Simulation summary

formula & space group & system & experimental value & method & remark & result \\
\hline
GeSc4STe6 & P-3m1 & - & - & r2SCAN+rVV10 & - & formation energy -1.24 eV per atom \\
monoclinic calcium metatantalate & #12 & - & - & PBEsol+U & doubtful & hole mass (harmonic mean over directions) 1.357 m_e \\
tetragonal MnCuZn6 & #123 & - & - & DFT-HSE06 & - & volume 14.4 Å³ per atom \\
orthorhombic HfTi2Si6 & #21 & - & - & MS2 & - & formation energy -0.39 eV per atom \\
tetragonal AuInAg2 & #99 & on the lattice of AuInSn2 & - & DFT (LDA) & - & density of states within about 0.2 eV of the Fermi level 0.371 states/eV per atom \\
pyrochlore-type indium pyrosilicate & - & - & a = 9.413 Å (powder, X-ray diffraction); In2Si2O7 (C2/m): density 5112 kg/m³ & DFT-HSE06 & - & lattice constant a 9.411 Å; density 6.340 g/cm³; mean distance to the nearest neighbour 1.860 Å \\
trigonal AgCu3Pt2 & #156 & - & - & PET-OMat-S (machine-learned potential) & - & shear modulus (Hill average) 60.17 GPa; Young's modulus (Hill average) 160.8 GPa; elastic constant C11 278.4 GPa; elastic constant C12 121.1 GPa; elastic constant C13 104.1 GPa; elastic constant C33 255.6 GPa \\
orthorhombic CaRhNi & #74 & - & - & DFT-PBEsol & - & density of states within about 0.2 eV of the Fermi level 0.767 states/eV per atom; shear modulus (Hill average) 56.96 GPa; Young's modulus (Hill average) 148.2 GPa; Drude plasma energy (mean over directions) 4.008 eV; resistivity times mean free path, ρλ (mean over directions) 12.36 10⁻¹⁶ Ω m²; Poisson's ratio (Hill average) 0.301 \\
Al3GaN4 & P63mc & - & Al0.75Ga0.25N (alloy, wurtzite, P63mc): band gap 5.25 eV (film, 300 K, deep-UV photoluminescence) & DFT-HSE06 & - & calculated band gap 4.94 eV \\
AgBi3S6 & P-1 & - & - & DFT-PBEsol & - & volume 23.9 Å³ per atom \\
rhombohedral BaAl2TiO6 & #148 & - & - & DFT-HSE06 & - & calculated smallest direct gap 5.106 eV \\
rhombohedral MgCd3ZnTe5 & #160 & - & - & DFT-HSE06 & - & calculated band gap 1.77 eV \\
hexagonal Os2B3 & #194 & - & - & SCAN+rVV10 & - & volume 9.4 Å³ per atom \\
tetragonal NbPt2Zn3 & #123 & on the lattice of NbNi2Zn3 & - & DFT-r2SCAN & - & mean distance to the nearest neighbour 2.552 Å; mean distance from the Pt site to its 8 nearest neighbours 2.533 Å \\
cubic Al2RuCu & #225 & - & - & DFT-r2SCAN & - & density of states within about 0.2 eV of the Fermi level 0.378 states/eV per atom; mean Fermi velocity 7.236 10⁵ m/s; Drude plasma energy (mean over directions) 6.561 eV; resistivity times mean free path, ρλ (mean over directions) 8.955 10⁻¹⁶ Ω m² \\
tetragonal LaRh2B2O & #139 & +4.5% shear strain between [110] and [001] & - & DFT-r2SCAN & - & lowest optical phonon at the zone centre (negative if imaginary) 112.0 cm⁻¹ \\